Simulation summary

Formula; Symmetry; Case; observed; Functional; Remark; Result
tetragonal RbBiV₂O₆ (rubidium bismuth vanadium oxide); I4̄2m, No. 121; -; -; DFT (PBEsol); doubtful; enthalpy of formation -2.0 eV atom⁻¹
L12 Rh₃V; -; +2.4% biaxial strain in the (111) plane; unstrained Rh3V (Pm-3m): volume 13.55 Å³/atom (diffraction); DFT-LDA; -; V/N 13 Å³/atom
monoclinic Cr₂Ge₄SeTe₅; C2/m, No. 12; -; -; HSE06 hybrid DFT; -; magnetic moment 0.7 μB per atom
La2GeBr2; P-3m1; -; -; evGW0@r2SCAN; -; computed minimum direct energy gap 0.889 eV
hexagonal Zr-Ta-Al compound ZrTaAl; P6₃/mmc, No. 194; -; -; PET-OMAD-S (machine-learned potential); -; "single-crystal elastic constant C44 41.57 GPa; Poisson's ratio (Voigt–Reuss–Hill average) 0.324; polycrystalline longitudinal sound velocity 4.673 km/s; S-wave velocity of the polycrystalline material 2.386 km/s; Debye temperature from elastic wave velocities 302.5 K"
Ba3Mn2O7; Imm2; -; -; r2SCAN meta-GGA; -; enthalpy of formation -2.6 eV atom⁻¹
hexagonal Ti₂AlO (titanium aluminum oxide); P6₃/mmc, No. 194; -; -; HSE06 hybrid DFT; -; enthalpy of formation -1.5 eV atom⁻¹
MAX-phase CGaTa₂; -; at 16 GPa; -; PET-OMat-S (machine-learned potential); -; V/N 13 Å³/atom
monoclinic Ag₄SSe₃Te₄Y₄; Pm, No. 6; -; -; PET-MAD-S 1.6 (machine-learned potential); -; V/N 27 Å³/atom
rhombohedral Cr₅Ga₂C₃ (chromium gallium carbide); R3̄m, No. 166; at 8 GPa; -; r2SCAN meta-GGA; -; relative volume change -3.377 %
SnS; P21/m; -; SnS (Pnma): electron mass 0.45 m_e (density-of-states, approximate); rSCAN; -; electron effective mass 0.21 m_e
tetragonal SrCu₂O₂ (strontium copper oxide); I4₁/amd, No. 141; -; band gap 3.3 eV (tetragonal, direct); HSEsol; -; computed minimum direct energy gap 3.224 eV
trigonal Ca₆IrO (calcium iridium oxide); P3̄1m, No. 162; -; -; HSE06 hybrid DFT; -; V/N 32 Å³/atom
BaFeS2O8; P-3m1; -1.5% uniaxial strain along [0001]; -; PET-OMat-S (machine-learned potential); -; "strain energy Es 0.557 meV atom⁻¹; σ (uniaxial, tension positive) -0.763 GPa"
orthorhombic Fr₉Bi₂Sb (francium bismuth antimonide); Immm, No. 71; -; -; HISS+SOC; -; computed energy gap 0.0 eV
tetragonal GaAl₄N₅ (gallium aluminum nitride); I4/m, No. 87; -4.5% uniaxial strain along [100]; -; HSE06+BSE; -; refractive index at λ = 589 nm from the Bethe–Salpeter equation 2.398